First-principles data

Calculations on cubic C1 N7 Ti8 [Fm-3m, No. 225] with a Pourbaix diagram (r²SCAN, with tabulated energies of ions and oxides) yield a share of its atoms other than O and H that dissolve or leave as gas at pH 0 and 0 V of 100 %, a volume of the solids with oxygen that it turns into at pH 0 and 0 V, over its own of 0.0 and a driving force to decompose in water at pH 0 and 0 V of 1.21 eV per atom. Calculations on tetragonal N4 Ta1 Ti4 [I4/m, No. 87] with a Pourbaix diagram (r²SCAN, with tabulated energies of ions and oxides) yield a share of its atoms other than O and H that dissolve or leave as gas at pH 0 and 0 V of 89 %, a volume of the solids with oxygen that it turns into at pH 0 and 0 V, over its own of 1.9 and a driving force to decompose in water at pH 0 and 0 V of 1.49 eV per atom.